ZrWTe8 (space group P422), +1.6% uniaxial strain along [110]
functional: PET-OMat-S (machine-learned potential)
volume per atom: 30.6 A^3/atom

tetragonal Mo3N4Ta3 (space group P4mm), ε = +1% along [110], all other strain components zero
functional: GGA-PBE
density of states within about 0.2 eV of the Fermi energy: 0.346 states/eV per atom
E(ε) − E(0): 2.397 meV/atom
uniaxial stress (tension positive): 6.247 GPa

trigonal CrN2Zr (space group P-3m1), constrained to the ZrMoN2 lattice
functional: GGA-PBEsol
average nearest-neighbor distance ⟨dNN⟩: 2.173 angstrom
Cr-site bond length averaged over the 6 nearest neighbours: 2.107 angstrom

orthorhombic BiO4Re (space group Cmcm)
functional: DFT-LDA
cell parameter a: 3.831 angstrom
lattice parameter b: 14.96 angstrom
cell parameter along the c axis: 5.468 angstrom
calculated density: 9.731 g cm⁻³
average nearest-neighbor distance ⟨dNN⟩: 1.987 angstrom
shortest Re–X distance (X in the first shell): 1.859 angstrom
experiment: a = 3.839, b = 14.914, c = 5.534 Å (diffraction, on the paper's own axes)

cubic PbTiO3 (space group Pm-3m)
functional: WC
remark: doubtful
effective mass of electrons: 0.65 mₑ

triclinic Ba5O15V4Zr (space group P1)
functional: PBE+U
magnetic moment per atom: 0.16 μB per atom

trigonal SSeTi (space group P3m1), constrained to the HfSSe lattice
functional: optB88-vdW
GH: 17.80 GPa
modulus of elasticity (Hill average): 40.72 GPa
C11: 84.58 GPa
C12: 12.36 GPa
C13: 2.30 GPa

trigonal ordered Li9Sn2.5Si1.5 (space group P3m1)
functional: GGA-PBEsol
density of states within about 0.4 eV of the Fermi energy: 0.222 states/eV per atom